Simulation summary

Calculations on Ca2SrF6 [P-3m1, trigonal] with PET-MAD-S 1.6 (machine-learned potential) yield a mean atomic volume of 14 A^3/atom.
Calculations on AlLaO3 [Imma, orthorhombic] (+1.2% biaxial strain in the (001) plane) with DFT-r2SCAN yield a mean atomic volume of 11 A^3/atom. Measurements on unstrained AlLaO3 (Pm-3m) find a volume of 11.08 Å³/atom (diffraction).
Calculations on GeO2 [C2/c, monoclinic] with DFT-PBE yield an enthalpy of formation of -1.4 eV atom⁻¹. Experiment gives GeO2 (phase not stated) a formation enthalpy of -538 kJ/mol (298 K).
With PBE+D3(BJ), we obtain for MoW3S8 [P-6m2, hexagonal] a mean atomic volume of 17 A^3/atom.
Calculations on Co9NbTaTi [P4mm, tetragonal] with DFT-PBEsol yield a cell length a of 3.568 Å, a c of 10.68 Å, a density of 10.41 g/cm^3 and an average nearest-neighbour interatomic distance of 2.507 Å.
Calculations on AuCu3-type Sn3Th [Pm-3m, cubic] (-3% biaxial strain in the (001) plane, other dimensions held) with DFT-r2SCAN yield a calculated energy band gap of 0.0 eV. Measurements on unstrained Sn3Th (L1_2, Pm-3m) find a band gap of 0 eV (a metal, no gap).
Calculations on InCd2N [Cmcm, orthorhombic] with DFT (LDA) (remark: doubtful: it relaxed to a cell whose proportions differ from the given one's by over 8%) yield an enthalpy of formation of 0.2 eV atom⁻¹.
With DFT-PBEsol, we obtain for Co8Mo3Ti [P-4m2, tetragonal] an average DOS within approximately ±0.4 eV of the Fermi level of 1.591 states/eV per atom, a spin polarisation of the electronic states near the Fermi level of -11.02 % and a largest local magnetic moment (spin contribution) of 0.500 Bohr magnetons.
With PW91, we obtain for NiCo5Fe2 [P4/mmm, tetragonal] an average DOS within approximately ±0.2 eV of the Fermi level of 1.095 states/eV per atom, a spin polarisation of the electronic states near the Fermi level of -60.95 % and a largest local magnetic moment (spin contribution) of 2.387 Bohr magnetons.
Calculations on Mn2Ca3O7 [Cmcm, orthorhombic] (-3.6% biaxial strain in the (001) plane) with DFT (LDA) yield a largest local magnetic moment (spin contribution) of 2.726 Bohr magnetons.
Calculations on Al2Pt [I4/mmm, tetragonal] with PET-OMat-S (machine-learned potential) yield an enthalpy of formation of -0.7 eV atom⁻¹. Experiment gives Al2Pt (Fm-3m) a formation enthalpy of -252 kJ/mol (quoted from the de Boer and Pretorius compilations).
Calculations on AlGaB2N4 [P3m1, trigonal] (at 8 GPa) with revPBE+D3(BJ) yield a mean atomic volume of 9 A^3/atom.
With DFT-PBEsol, we obtain for WNbSi4 [Cmme] an average DOS within approximately ±0.4 eV of the Fermi level of 0.254 states/eV per atom.
With DFT (LDA), we obtain for rock-salt ZnO [Fm-3m] (-1% biaxial strain in the (111) plane) a mean atomic volume of 9 A^3/atom. In experiments on unstrained ZnO (P63mc), the volume is 11.90 Å³/atom (298 K, diffraction).
Calculations on AlGaO3 [R32, rhombohedral] with DFT-PBE yield a mean atomic volume of 9 A^3/atom.
With DFT-PBEsol, we obtain for Li3AgH8N4 [I-4, tetragonal] a mean atomic volume of 8 A^3/atom.
Calculations on GaTa2C MAX phase (-1% uniaxial strain along [0001]) with DFT-PBE yield a cell length a of 3.133 Å, a c of 13.49 Å, a density of 12.85 g/cm^3, an average nearest-neighbour interatomic distance of 2.340 Å, a minimum first-shell coordination distance d_min of C of 2.182 Å and a longest center-to-vertex distance in the C coordination polyhedron of 2.182 Å. In experiments on unstrained GaTa2C (MAX phase, P63/mmc), a = 3.1, c = 13.57 Å. In experiments on unstrained GaTa2C (P63/mmc), the density is 13.05 g/cm³ (theoretical density from lattice parameters).
Calculations on Ti2ZrPb3O9 [Pmm2, orthorhombic] with DFT-PBEsol (remark: doubtful) yield a mh* (harmonic average over directions) of 0.508 m_e.
Calculations on In4PAs3 [R3m] with DFT-PBE (remark: without LO-TO splitting) yield a highest phonon wavenumber at q = 0 (without LO–TO splitting) of 295 1/cm.
With DFT-PBEsol, we obtain for Ge3P4 [P31c, trigonal] a density of 3.813 g/cm^3, an average nearest-neighbour interatomic distance of 2.338 Å, a cell length a of 9.839 Å, a c of 7.102 Å and a mean first-shell distance ⟨R⟩ for the P site of 2.471 Å.
With DFT-r2SCAN, we obtain for a two-dimensional crystal of TaS2 (+4% biaxial strain in its plane) a minimum optical phonon frequency ω_min at the Γ point (imaginary modes negative) of 199.2 1/cm.
Calculations on CrMnTe2 [Imm2] with DFT (LDA) yield an average DOS within approximately ±0.2 eV of the Fermi level of 0.727 states/eV per atom, a spin polarisation of the electronic states near the Fermi level of 1.62 % and a largest local magnetic moment (spin contribution) of 3.628 Bohr magnetons.
With GFN1-xTB (tight binding), we obtain for GaB3N2P2 [Imm2, orthorhombic] (+1.6% biaxial strain in the (010) plane, other dimensions held) a minimum optical phonon frequency ω_min at the Γ point (imaginary modes negative) of -193.0 1/cm.
Calculations on Ta4Co6RhCu [Cm] (at 4.5 GPa) with SevenNet-l3i5 (machine-learned potential) yield a mean atomic volume of 13 A^3/atom.